DFT results

We ran DFT (PBEsol) on the Zn_Al defect (site 2 of 3) in triclinic In2GaAl3As6 in No. 1 (1 of 12 replaced) (remark: doubtful) and found that its substitution energy is 1.0 eV.
When a monoclinic MgAg8Sn2(110) slab in No. 12 (t_film = 3.9 Å) is calculated with vdW-DF2, the density of states within about 0.2 eV of the Fermi level is 0.434 states/eV per atom.
We ran DFT (PBEsol) on the (001) surface of CaAgGa4 in C2/m (15.5 Å film) and found that its work function is 4.3 eV.
We ran hybrid DFT (HSE06) on Ni substituting for As in CdAs2 in I4122 (1 in 16) and found that its theoretical widest gap near the Fermi level is 0.452 eV and its theoretical gap between filled and empty levels is 0.000 eV. Experiment gives undoped CdAs2 (I4122) a band gap of 0.99 eV (300 K, optical absorption).
When Ca2Ni in Pnma is calculated with hybrid DFT (HSE06), the density of states within about 0.4 eV of the Fermi level is 0.512 states/eV per atom.
When the Fe_Mo defect in rocksaline MgMoN2 (1 of 8 replaced) is calculated with r²SCAN-L, the net spin moment of the cell is 2.08 μB and the largest spin moment on one atom is 2.659 μB.
When hexagonal YbHgSn in No. 186 is calculated with DFT (PBEsol) (remark: doubtful), the density of states within about 0.2 eV of the Fermi level is 1.143 states/eV per atom.
When Ba2SrCaSe2S2 in P2/m is calculated with DFT (PBEsol), the energy of formation is -2.1 eV/atom.
When Y2Sc2CSb2 in I4/mmm is calculated with DFT (PBEsol), the density of states within about 0.4 eV of the Fermi level is 0.702 states/eV per atom.
We ran DFT (r2SCAN) on MnNiCu2 in I-4m2 and found that its net moment is 1.1 μB/atom.
We ran HSE03+SOC on a cubic HgTl(110) slab in No. 221 (t_film = 5.3 Å) and found that its theoretical band gap is 0.0 eV.
When wolframite-type ScNbO4 is calculated with HISS, the theoretical widest gap near the Fermi level is 6.094 eV and the theoretical gap between filled and empty levels is 6.094 eV. Measurements on it find an optical gap of 4.8 eV (from a fit with excitons, not a Tauc plot, at room temperature, by diffuse reflectance, on a powder).
When a tetragonal LaRu2GeSi(100) slab in No. 107 (t_film = 8.5 Å) is calculated with r²SCAN+SOC (remark: doubtful: it includes the strain energy of another functional's geometry), the surface energy is 2.0 J/m2.
We ran AM05 on Pd substituting for Ti in rock-salt TiN in Fm-3m (12.5% Pd) and found that its density of states within about 0.4 eV of the Fermi level is 0.578 states/eV per atom.
We ran hybrid DFT (HSE06) on the Hf_Zr defect in hexagonal Zr2S in No. 194 (1 of 16 replaced) and found that its density of states within about 0.4 eV of the Fermi level is 0.341 states/eV per atom.
We ran DFT (PBEsol) on a neutral Ca interstitial in CaFe4Sb12 in Im-3 (34-atom cell, from the pure elements) and found that its defect formation energy is -0.2 eV.
When a rhombohedral Mg2Cd3S3Te2(11-20) slab in No. 160 (t_film = 4.3 Å) is calculated with hybrid DFT (HSE06), the mean distance to the nearest neighbour is 2.489 Å, the distance between the film's outermost nuclei is 3.131 Å and the shortest distance between two atoms is 2.367 Å.
We ran hybrid DFT (HSE06) on YSc6InSiN7 in P1 (close pair) (remark: doubtful: it includes the strain energy of another functional's geometry) and found that its interaction energy of the pair (negative for attraction) is -4.767 eV.
We ran hybrid DFT (HSE06) on the P_Se defect in monoclinic PtPdTe2Se2 in No. 14 (1 of 8 replaced) (remark: doubtful: it includes the strain energy of another functional's geometry) and found that its substitution energy is -0.2 eV.
When the Bi_Si defect in high-pressure clinoenstatite (MgSiO3) (1 of 8 replaced) is calculated with hybrid DFT (HSE06), the substitution energy is 8.2 eV.
We ran DFT (r2SCAN) on tetragonal Ta4CrC4 in No. 87 and found that its density of states within about 0.4 eV of the Fermi level is 0.363 states/eV per atom.
When a tetragonal CsLiCdTe2(100) slab in No. 119 (t_film = 11.5 Å) is calculated with hybrid DFT (HSE06), the electron affinity is 2.7 eV.
When a rhombohedral PtAg3(11-20) slab in No. 166 (t_film = 8.4 Å) is calculated with hybrid DFT (HSE06), the work function is 4.2 eV.
We ran hybrid DFT (HSE06) on a tetragonal Cd2SnSiP4(100) slab in No. 82 (t_film = 11.5 Å) and found that its electron affinity is 3.9 eV.
We ran LAK on monoclinic Mg2Cd3HgS6 in No. 8 and found that its theoretical widest gap near the Fermi level is 2.013 eV and its theoretical gap between filled and empty levels is 2.013 eV.
When Ni3RhAg2Cu6 in I4mm is calculated with hybrid DFT (HSE06), the theoretical band gap is 0.0 eV.
We ran DFT (LDA) on Y6In2NO in Fm-3m and found that its density of states within about 0.4 eV of the Fermi level is 0.468 states/eV per atom.
When the neutral Vac_Pd defect (site 1 of 4) in tetragonal ScCr2Pd9 in No. 123 (supercell size: 48 atoms) is calculated with DFT (PBEsol) (remark: not the ground state; doubtful), the net spin moment of the cell is 21.07 μB.
We ran hybrid DFT (HSE06) on a trigonal SrRuAlO6(11-20) slab in No. 149 (t_film = 5.0 Å) and found that its largest spin moment on one atom is 0.430 μB.
When hexagonal Mg3Y2Cu in No. 194 is calculated with DFT (r2SCAN), the density of states within about 0.4 eV of the Fermi level is 0.936 states/eV per atom.
We ran DFT (r2SCAN) on tetragonal YSc2Sb3 in No. 139 and found that its energy of formation is -1.2 eV/atom.
When the neutral Vac_Ru defect (next to 6 Al and 2 Ga) in orthorhombic Ru3GaAl2 in No. 65 (supercell size: 24 atoms) is calculated with hybrid DFT (HSE06), the density of states within about 0.4 eV of the Fermi level is 0.512 states/eV per atom.